First-principles data

r2SCAN predicts that Sr2Ti2Ta3Fe4Sb5S2 in I-4m2, #119 has a largest atomic moment of 0.93 μB, a magnetisation of 0.00 T and a size of the spin polarisation at Fermi level of 0.00 %. PBEsol, at 300 K with vibrations predicts that tetragonal LaC2 in I4/mmm, #139 has a volume at 300 K with vibrations by PBEsol of 16.66 Å³ per atom. When LaC2 (I4/mmm) is measured, the volume is 16.95 Å³/atom (diffraction). r2SCAN predicts that BaC6Te in R3c, #161 has a net magnetic moment of 0.00 μB/atom. HSE06+D3 gives (As2)(S6)2(As4O6)2 in R-3m, #166 a volume of 20.4 Å³/atom. r2SCAN+rVV10 gives the Ag2CuSbTe4 (0 0 1) surface in I-42m, #121 (remark: perhaps lowered by a distortion) a surface energy of 0.32 J/m2. r2SCAN predicts that Sr2EuMgSi2O8 in P21/c, #14 (remark: the magnetic order is undecided) has a net magnetic moment of 0.50 μB/atom. Boltzmann equation in r2SCAN+rVV10 predicts that Hg4Ga2Te6IBr in Cm has a mean width of the phonons, as a share of their frequency, at 300 K by the Boltzmann equation in r2SCAN of 15.01 %. r2SCAN+rVV10 predicts that Be3GaAsTe3 in P3m1, #156 has a density of 5.12 g/cm³ and a cohesive energy of 3.60 eV/atom. r2SCAN+U predicts that Al2VO4 in Imma, #74 has a shear modulus of 111 GPa and a Young's modulus of 285 GPa. r2SCAN+D4 gives the SbTeI (4 0 -1) surface in C2/m, #12 a surface energy of 0.19 J/m2. an optimally tuned hybrid (PBE-based) gives Tl2Hg4AlBr3Cl6 in P1, #1 a tuned share of exact exchange at short range of 39.4 % and a spread of the Wannier function that it's tuned on of 1.90 Å². r2SCAN gives La3Ru4Ir4B6 in Fmmm, #69 a net magnetic moment of 0.00 μB/atom. Boltzmann equation in r2SCAN gives ZnBe2O3 in Imm2 (temperature: 300) a mean lattice thermal conductivity in r2SCAN at 300 K of 42.9 W/(m K), a lattice thermal conductivity in its worst direction at 300 K by the Boltzmann equation in r2SCAN of 37.53 W/(m K), a ratio of the best direction's lattice thermal conductivity to the worst's at 300 K by the Boltzmann equation in r2SCAN of 1.42, a mean width of the phonons, as a share of their frequency, at 300 K by the Boltzmann equation in r2SCAN of 0.72 % and a share of the lattice thermal conductivity that is tunnelling between modes at 300 K by the Boltzmann equation in r2SCAN of 0.63 %. r2SCAN+rVV10 predicts that ordered Mg0.2Zn0.8S in Imm2, #44 has a net magnetic moment of 0.00 μB/atom. r2SCAN predicts that Ag3AsS4 in Pmn21, #31 has a net magnetic moment of 0.00 μB/atom. r2SCAN gives ThSiC2 in I-42d, #122 a net magnetic moment of 0.00 μB/atom. r2SCAN predicts that the KYHf3CN4 (10-17) surface in R3m, #160 (remark: may be polar) has a surface energy of 1.60 J/m2. r2SCAN gives Cs4SrO3 in Pbca a formation energy of -1.47 eV/atom. G0W0 from r2SCAN (with r2SCAN's spin-orbit coupling added) gives Ag2HgSiTeS3 in Cm, #8 a calculated least direct gap by G0W0 with spin-orbit coupling of 1.40 eV and a calculated excess of the least direct gap over the band gap by G0W0 with spin-orbit coupling of 0.20 eV. r2SCAN+rVV10 gives Hg2TeF5 in C2, #5 a density of 6.72 g/cm³, an energy above competing phases of 30 meV/atom, a cohesive energy of 2.77 eV/atom and a states at Fermi level of 0.03 per eV per atom. r2SCAN predicts that Hf3TaC4 in Pm-3m, #221 has a volume of 12.1 Å³/atom. G0W0 from r2SCAN (with r2SCAN's spin-orbit coupling added) predicts that KZnGa3P4 in R3m, #160 has a calculated least direct gap by G0W0 with spin-orbit coupling of 1.27 eV. strained cells' stresses (r2SCAN) gives Ag3Sn4SiP6 in I-42m, #121 (temperature: 900, bands: hse06, carriers: electrons, doping: 19) a longitudinal modulus, as AMSET was given it of 107 GPa. r2SCAN+U, with HSE06's ε∞ predicts that LiNbO3-type FeScO3 in R3c has a static dielectric constant of 20.3. r2SCAN+rVV10 gives ordered CdIn3SnAs0.5P4.5 in C2, #5 a formation energy of -0.27 eV/atom. r2SCAN gives the LuHfB4 (0001) surface in P6/mmm, #191 a work function of 3.22 eV. HSE06 predicts that BaMgMn2O6 in P-31m, #162 has a calculated least direct gap of 4.20 eV. r2SCAN gives ordered Cs2Ga0.5Al0.5Bi2 in Pnma, #62 (temperature: 300) a lattice thermal conductivity in its best direction at 300 K by the Boltzmann equation in r2SCAN of 0.26 W/(m K), a mean lattice thermal conductivity with one isotope of each element at 300 K by the Boltzmann equation in r2SCAN of 0.23 W/(m K), a share of the heat-carrying phonons' scattering that is by four-phonon collisions at 300 K by the Boltzmann equation in r2SCAN of 10.9 %, a free path beyond which half of the heat is carried at 300 K by the Boltzmann equation in r2SCAN of 14.5 nm, a lattice thermal conductivity along a at 300 K by the Boltzmann equation in r2SCAN of 0.24 W/(m K) and a lattice thermal conductivity along b at 300 K by the Boltzmann equation in r2SCAN of 0.26 W/(m K). r2SCAN predicts that CuTa3O8 in P-62m, #189 has a net magnetic moment of 0.00 μB/atom. a photodiode's simulation (drift-diffusion, with HSE06's gap and AMSET on r2SCAN's bands) predicts that CdSiO3 in I41/a (wavelength: 248, thickness: 2000, diameter: 80, bias: 5, gap: HSE06, bands: semilocal) has a photodiode bandwidth of 0.81 GHz, a quantum efficiency at 248 nm of 71 %, a bandwidth-efficiency product of 0.57 GHz and a saturation current density of 279.0 A/cm². r2SCAN+rVV10 predicts that ZrW2O8 in C2/c, #15 (temperature: 300) has a lattice thermal conductivity in its best direction at 300 K by the Boltzmann equation in r2SCAN of 10.25 W/(m K), a mean lattice thermal conductivity with one isotope of each element at 300 K by the Boltzmann equation in r2SCAN of 6.63 W/(m K), a share of the heat-carrying phonons' scattering that is by four-phonon collisions at 300 K by the Boltzmann equation in r2SCAN of 9.0 %, a free path beyond which half of the heat is carried at 300 K by the Boltzmann equation in r2SCAN of 51.4 nm, a lattice thermal conductivity along a at 300 K by the Boltzmann equation in r2SCAN of 2.87 W/(m K) and a lattice thermal conductivity along b at 300 K by the Boltzmann equation in r2SCAN of 7.43 W/(m K). Experiment gives ZrW2O8 (P213) a thermal conductivity of 0.8 W/(m K) (298 K). r2SCAN+U gives NpWO6 in Pc, #7 a net magnetic moment of 0.00 μB/atom.